First-principles data

- Bi2Sb2STe5, sheet: DFT (PBE) (remark: doubtful) CBM depth below vacuum 4.68 eV
- AuAlSn2O6 (Pmm2), at 5 GPa: DFT (PBE) average volume per atom 12.9 Å³ per atom
- Bi2ZnBa2 (Ibam), (010)-plane biaxial strain: -3%: PBEsol+D3(BJ) average volume per atom 33.1 Å³ per atom; vs experiment: unstrained Bi2ZnBa2 (Ibam): volume = 36.96 Å³/atom (200 K, diffraction)
- ZnGa2O4 spinel: DFT (PBE) enthalpy of formation -1.77 eV per atom
- YSc5N6 (C2/m): PET-MAD-S 1.6+D3(BJ) (machine-learned potential) (remark: without LO-TO splitting) maximum zone-center phonon frequency (no LO-TO splitting) 672 1/cm
- Mn3LiK2F12 (C2/m): PBE+U maximum local spin moment 3.830 μB
- Sn8STe7 (Pmmm), (100)-plane biaxial strain: -2%: DFT-LDA calculated band gap 0.00 eV
- MnB4 (manganese tetraboride) (Pnnm), ferromagnetic order: DFT-LDA (remark: doubtful: it includes the strain energy of another functional's geometry) enthalpy of formation -0.32 eV per atom
- NbW3S7Se (Pm), +1% uniaxial strain along [100]: PBE+D3(BJ) N(E) within ~0.4 eV of E_F 0.231 states/eV per atom, energy relative to the unstrained structure 1.048 meV/atom, axial stress under uniaxial loading (tensile positive) 2.080 GPa
- HgAsNI2 (Amm2), cell parameters taken from HgPNI2: rev-vdW-DF2 calculated minimum direct band gap 1.175 eV
- MnCdS2 (C2/m), (001)-plane biaxial strain: +2%: PET-OMat-S (machine-learned potential) energy relative to the unstrained structure 6.275 meV/atom, direction-averaged in-plane stress σ_ip (positive for tension) 2.608 GPa
- zinc-blende ZnS (F-43m), -1.5% biaxial strain in the (001) plane: DFT (PBE) average volume per atom 20.0 Å³ per atom; vs experiment: unstrained ZnS (F-43m): volume = 19.78 Å³/atom (diffraction)
- AlScYN3 (P3m1): DFT (PBEsol) average volume per atom 11.2 Å³ per atom
- Cs2Tl2I3Cl3 (R3m), -1% biaxial strain in the (0001) plane: DFT (PBEsol) average volume per atom 39.6 Å³ per atom
- GaAl2 (I4/mmm), at 2.5 GPa: DFT (PBE) (remark: without LO-TO splitting) maximum zone-center phonon frequency (no LO-TO splitting) 292 1/cm
- Au3Fe3O8 (R32): DFT (PBEsol) N(E) within ~0.4 eV of E_F 0.600 states/eV per atom, near-E_F spin polarization -56.50 %, maximum local spin moment 2.443 μB
- VCrSe2Te2 (P-6m2), (0001)-plane biaxial strain: -1.5%: rev-vdW-DF2 lattice parameter a 3.311 Å, c 13.45 Å, D_calc 6.712 g cm⁻³, avg. NN distance r_NN 2.562 Å, min. Se–1NN distance 2.454 Å, first-shell Se bond distance (max.) 2.454 Å
- SrCaRu2O6 (I-42m), +3% biaxial strain in the (100) plane, other dimensions held: DFT (PBE) magnetization M 0.40 μB per atom
- Ti3SiGe4 (P-43m): rev-vdW-DF2 average volume per atom 24.6 Å³ per atom
- Zr2CaSrO6 (Imm2), at p = 5 GPa: DFT-LDA average volume per atom 12.7 Å³ per atom
- beta-indium monoselenide: PBE+D3(BJ) elastic tensor component C13 12.67 GPa, elastic tensor component C33 39.28 GPa, elastic tensor component C44 9.04 GPa, isotropic Poisson ratio (VRH) 0.276
- SbB5P6 (Amm2): optB86b-vdW (remark: doubtful: it includes the strain energy of another functional's geometry) enthalpy of formation 0.42 eV per atom
- Li2MgSnGe2 (R3m), -0.8% biaxial strain in the (0001) plane: PET-MAD-S 1.6 (machine-learned potential) average volume per atom 20.8 Å³ per atom
- Rh (rhodium metal) (Fm-3m): vdW-DF-C09 average volume per atom 13.6 Å³ per atom; vs experiment: volume = 13.75 Å³/atom (diffraction)